CrTi5(PO4)6 in P1 was studied in r²SCAN+U, where its saturation magnetic polarisation J_s equals 0.053 T.

KTl2GaF6 in Fm-3m was studied in DFT-r2SCAN, where its calculated electronic band gap equals 5.0 eV.

Within DFT-HSE06, gallium selenide (GaSe) in C2/m is found to have a calculated smallest valence-to-conduction band separation at the same k-point of 2.16 eV and a calculated E_g^SOC of 2.15 eV. Measurements on GaSe (P-6m2) find a band gap of 2.0 eV (300 K). Measurements on GaSe (ε, P-6m2) find a smallest direct gap of 2.03 eV (single crystal, 300 K, from excitonic lineshape fit to absorption edge, E perpendicular to c, optical absorption).

NbW14Mo in Cmmm was studied in DFT-r2SCAN, where its worst-axis ρ_0λ equals 10.3 ×10⁻¹⁶ Ω m².

Within DFT-r2SCAN, Pd4Pt in I4/m is found to have an abs. cross section per particle volume (small sphere in water, 400–700 nm) of 13 μm²/μm³ and an abs. cross section per particle volume (small sphere in water, 700–1350 nm) of 2.6 μm²/μm³.

Within DFT-r2SCAN, Ti2Cr4Si3C3 in C2/c is found to have a cell volume per atom of 11 Å³/atom.

K5BaNbP4 in Cc was studied in DFT-HSE06, where its calculated electronic band gap equals 1.8 eV.

Within DFT-r2SCAN, Cs11Tl6Cl29 in C2/m is found to have a band gap E_g neglecting spin-orbit coupling (r2SCAN) of 1.77 eV.

Within r²SCAN+rVV10 shifted to the HSE06 gap, Rb2SnSeS2 in C2/m is found to have a photon energy at which the direct absorption coefficient reaches 1 μm⁻¹ of 3.19 eV, a calculated E_onset − E_g of 0.17 eV, a photon energy at which the direct absorption coefficient reaches 10 μm⁻¹ of 3.78 eV, a 589 nm absorption coefficient due to k-conserving transitions of 0.00 per μm and a η_max of an ideal 0.5 μm thick solar cell (direct transitions only) of 2.7 %.

Within r²SCAN+rVV10, C15H11NO in P-1 is found to have a C24 of 2.5 GPa, a C25 of 0.4 GPa, a C26 of -6.9 GPa, a C34 of -2.5 GPa, a C35 of -3.3 GPa and a C36 of 1.9 GPa.

Pd2Cu2Ag7 in C2/m was studied in DFT-r2SCAN, where its ε_2^inter(0.5 eV) equals 72, its ε_2^inter(0.75 eV) equals 38, its ε_2^inter(1 eV) equals 17, its ε_2^inter(1.25 eV) equals 12, its ε_2^inter(1.5 eV) equals 11 and its ε_2^inter(2 eV) equals 11.

Within DFT-r2SCAN, Sr3Ga4Al2 in C2/m is found to have an ε_2^inter(0.5 eV) of 44, an ε_2^inter(0.75 eV) of 24, an ε_2^inter(1 eV) of 19, an ε_2^inter(1.25 eV) of 18, an ε_2^inter(1.5 eV) of 21 and an ε_2^inter(2 eV) of 26.